DFT results

1. KCuF4 (C2/m): r2SCAN mean atomic volume 14 A^3/atom
2. EuCuP (I41md): r2SCAN mean atomic volume 19 A^3/atom
3. KNa2Hg3Sb3 (P-62m): HSEsol mean atomic volume 32 A^3/atom
4. NbI2Br2 (Cm): r2SCAN+rVV10 mean atomic volume 33 A^3/atom
5. EuAcBe2Si2 (P63/mmc): r2SCAN mean atomic volume 21 A^3/atom
6. CsSmMgTe3 (Cmcm): PBE mean atomic volume 40 A^3/atom
7. LaBiOSe2 (P4/nmm): r2SCAN+rVV10 mean atomic volume 25 A^3/atom
8. Li2MnH4 (Pbam): r2SCAN mean atomic volume 9 A^3/atom
9. Na4O(O2) (Pmna): PBE mean atomic volume 15 A^3/atom
10. CsPb2BrF4 (P-3m1): HSE06 mean atomic volume 24 A^3/atom
11. CdVO3 (R-3c): r2SCAN mean atomic volume 11 A^3/atom [observed: CdVO3 (Pnma): volume = 13.39 Å³/atom (diffraction)]
12. CuFeI4 (I-4): r2SCAN+U mean atomic volume 37 A^3/atom
13. BaNiAs (P-6m2): r2SCAN+rVV10 mean atomic volume 24 A^3/atom
14. RbLuF4 (P4/mmm): HSE06 mean atomic volume 16 A^3/atom
15. PaTaN3 (Pnma): r2SCAN mean atomic volume 12 A^3/atom
16. MgMnO2 (P4/mmm): r2SCAN+U mean atomic volume 10 A^3/atom